DFT results

r²SCAN+rVV10 gives monoclinic VF$_4$ (vanadium tetrafluoride) (P2$_1$/c) a calculated energy gap of 1.51 eV.

HSE predicts that rhombohedral Mg$_3$N$_2$ (magnesium nitride) (R$\bar{3}$c) has a calculated energy gap of 2.31 eV. In the lab, Mg3N2 (Ia-3) shows a band gap of 2.8 eV.

GGA-PBEsol predicts that KSbS2 (C2/c) has a calculated energy gap of 1.37 eV. Experimentally, it has a band gap of 1.67 eV (polycrystal, 300 K, database entry flagged as not calculated).

r²SCANh predicts that triclinic Bi$_3$Ge$_5$PoO$_{15}$(BO$_3$) (P1) has a calculated energy gap of 4.54 eV.